First-principles data

ordered WFe₃Si₀.₅Ge₁.₅ (I4mm, #107)
functional: DFT (r2SCAN)
a: 3.928 Å
unit-cell parameter c: 18.25 Å
density: 11.19 g/cm3
average nearest-neighbor distance ⟨dNN⟩: 2.430 Å
minimum distance from Ge to its nearest neighbors: 2.372 Å
longest center-to-vertex distance in the Ge coordination polyhedron: 2.461 Å

Fe₃Pt₄Al (Pmmm, #47)
functional: DFT-PBEsol
net spin moment: 1.20 μB/atom

Ba4Ta2O9 (P63/m), +1.2% uniaxial strain along [1-100]
functional: DFT (r2SCAN)
atomic volume: 17.8 Å3/atom
experimental value: unstrained Ba4Ta2O9 (P63/m): volume 17.83 Å³/atom (diffraction)

HfZr₂Se₆ (P3̄1c, #163), (0001)-plane biaxial strain: +1%
functional: PET-MAD-S 1.6+D3(BJ) (machine-learned potential)
atomic volume: 25.6 Å3/atom

Co₂MnGa (Pm3̄m, #221)
functional: PET-OMat-S (machine-learned potential)
atomic volume: 11.7 Å3/atom

IrAl₈ (I4/mmm, #139), at a pressure of 5 GPa
functional: DFT (LDA)
DOS near EF (about ±0.2 eV): 0.428 states/eV per atom

SrPbSn₂O₆ (P4/nbm, #125)
functional: DFT-PBEsol
effective mass of electrons: 0.51 m0

In₅Al₂As₃Sb₄ (R3m, #160)
functional: DFT (r2SCAN)
atomic volume: 30.6 Å3/atom

NdAlSi₂ (P3̄m1, #164), (0001)-plane biaxial strain: +0.8%
functional: MACE-MPA-0 (machine-learned potential)
strain energy per atom: 1.141 meV atom⁻¹
direction-averaged in-plane stress σip (positive for tension): 1.098 GPa

Ba₄SbTe₂I (I4/mmm, #139)
functional: DFT-PBEsol
theoretical band gap Eg: 0.47 eV

NiTiO₃ (R32, #155), under biaxial strain of -4.5% in the (0001) plane, other dimensions fixed
functional: hybrid DFT (HSE06)
remark: not the ground state
theoretical band gap Eg: 2.80 eV

C₄H₅F₃O₃ (P1̄, #2), at a pressure of 1.5 GPa
functional: TPSSh
theoretical smallest valence-to-conduction band gap at the same k-point: 6.289 eV

Ra2Sr2SiGe (P-4m2)
functional: HSE12s
effective mass of electrons: 0.16 m0

Cd8SeTe7 (Pmm2)
functional: DFT-PBEsol
mh* (harmonic average over directions): 0.133 m0
Hill shear modulus: 14.24 GPa
polycrystalline Young's modulus (Hill): 38.42 GPa
isotropic Poisson ratio (VRH): 0.349
longitudinal wave velocity of the polycrystalline aggregate: 3.248 km s⁻¹

In₇NAs₃P₃ (R3m, #160)
functional: hybrid DFT (HSE06)
theoretical band gap Eg: 0.00 eV

C₁₂H₁₆Cl₂CuN₄O₂ (P1̄, #2)
functional: HSE06+D3(BJ)
atomic volume: 9.9 Å3/atom
experimental value: volume 10.06 Å³/atom (123 K, diffraction)

Nb₄GaC₂ (R3̄m, #166), uniaxial strain ∥ [112̄0]: +1%
functional: DFT (r2SCAN)
DOS near EF (about ±0.2 eV): 0.401 states/eV per atom
strain energy per atom: 1.201 meV atom⁻¹
axial stress under uniaxial loading (tensile positive): 2.709 GPa

C₆H₆Br₂N₂O (P1̄, #2)
functional: N12
theoretical smallest valence-to-conduction band gap at the same k-point: 2.730 eV

InSiO3 (P-31m), -3% uniaxial strain along [1-100], other dimensions held
functional: mBJ
effective mass of electrons: 0.47 m0

Mg2VPt5B2 (P4/mbm)
functional: DFT-PBE
largest on-site spin moment: 0.000 μB

CdPb₇Te₈ (R3m, #160)
functional: DFT (r2SCAN)
mh* (harmonic average over directions): 0.692 m0

ordered YSe₀.₈S₀.₂ (I4/mmm, #139), at the lattice parameters of La₅Se₄S
functional: DFT-PBEsol
DOS near EF (about ±0.2 eV): 0.603 states/eV per atom

Ga₃Al₂N₄Sb (Cm, #8), under biaxial strain of +3% in the (001) plane, other dimensions fixed
functional: SG4
theoretical band gap Eg: 0.00 eV

SnF₄ (C2/c, #15), at a pressure of 2 GPa
functional: rVV10
remark: doubtful
mh* (harmonic average over directions): 3.326 m0

NpS (Fm-3m), +1.6% biaxial strain in the (001) plane
functional: hybrid DFT (HSE06)
remark: doubtful: the cells may be in different spin or electronic states, so their differences needn't come from the stated change
net spin moment: 2.21 μB/atom

W₅Mo (P4/mmm, #123)
functional: hybrid DFT (HSE06)
remark: doubtful: it includes the strain energy of another functional's geometry
E_form: 0.00 eV per atom

CsCoCl₃ (P6₃/mmc, #194), (0001)-plane biaxial strain: +0.75%
functional: DFT-PBEsol
DOS near EF (about ±0.2 eV): 0.877 states/eV per atom
spin polarization ratio near the Fermi energy: -97.70 %
largest on-site spin moment: 2.434 μB
strain energy per atom: 0.221 meV atom⁻¹
direction-averaged in-plane stress σip (positive for tension): 0.286 GPa
experimental value: CsCoCl3 (P63/mmc): ordered moment 3.11 μB (for Co, extrapolated to 0 K, by neutron diffraction, on a single crystal)

ordered Mg₀.₅Zn₀.₅CuO₂ (Pmm2, #25), Pmm2 chemical order, 100% hetero-pairs
functional: r2SCAN-L
theoretical band gap Eg: 0.00 eV

MnV₅Cr₂ (I4/mmm, #139)
functional: SevenNet-l3i5 (machine-learned potential)
remark: without LO-TO splitting
highest optical phonon frequency at Γ: 309 cm^-1

Gd2B3C2 (Cmmm), +1.5% uniaxial strain along [001]
functional: DFT (r2SCAN)
net spin moment: 2.07 μB/atom

Sc₅SnS₄ (I4/m, #87)
functional: DFT (r2SCAN)
density: 4.043 g/cm3
average nearest-neighbor distance ⟨dNN⟩: 2.616 Å
a: 8.472 Å
unit-cell parameter c: 5.398 Å
mean bond length between the S site and its 6 nearest neighbours: 2.669 Å

LiAgAl₂Sn₂Se₈ (Imm2, #44)
functional: DFT-PBEsol
atomic volume: 23.3 Å3/atom